Task: estimate the PBE0 result for columbite magnesium niobate.
Answer: band gap by PBE0 5.96 eV
As measured, it has an optical gap of 4.2 eV (single crystal, 15 K, optical absorption edge).

Task: estimate the PBE0 result for calcium niobium oxide (CaNb4O11) [P6_322].
Answer: band gap by PBE0 4.99 eV

Task: estimate the PBE0 result for LiMg2IO6 [R3].
Answer: band gap by PBE0 5.69 eV

Task: estimate the PBE0 result for c-hafnium oxide.
Answer: band gap by PBE0 6.16 eV
As measured, HfO2 (monoclinic, P21/c) has a band gap of 5.7 eV.

Q: What does PBE0 give for zinc scandium gallium oxide (Zn3ScGaO6) [R3m]?
A: The band gap by PBE0 is 4.11 eV.

Q: What does PBE0 give for IrP3O9 [P-1]?
A: The band gap by PBE0 is 5.03 eV.

Task: estimate the PBE0 result for calcium titanium oxide (Ca2Ti3O8) [C2/m].
Answer: band gap by PBE0 5.17 eV

Q: What does PBE0 give for rubidium yttrium bromide (RbYBr4) [C2/c]?
A: The band gap by PBE0 is 5.89 eV.

Task: estimate the PBE0 result for ZnFeTi(PO4)3 [R3c].
Answer: band gap by PBE0 4.94 eV

Task: estimate the PBE0 result for hafnium tin oxide (Hf3SnO8) [P2].
Answer: band gap by PBE0 6.27 eV

Task: estimate the PBE0 result for Rb5As2Br2 [Cmce].
Answer: band gap by PBE0 1.36 eV

Q: What does PBE0 give for magnesium cadmium oxide (Mg2CdO3) [P-3m1]?
A: The band gap by PBE0 is 4.36 eV.